3R-WS2, free-standing 2D crystal, 3 layers; PBE0@PBE (remark: doubtful); ionization energy 5.6 eV; vs observed: WS2 (R3m): ionisation energy 5.74 eV (film, 1 layer)